monoclinic Tl₂PbZrSe₄ (thallium lead zirconium selenide) (space group C2/c, No. 15) by r2SCAN+rVV10 -> average volume per atom 28.1 Å³ per atom; vs experiment: volume 27.93 Å³/atom (296 K, diffraction)
rhombohedral intermetallic Mg₉Bi₈ (space group R-3m, No. 166) by r2SCAN+rVV10 -> total magnetic moment per atom 0.00 μB/atom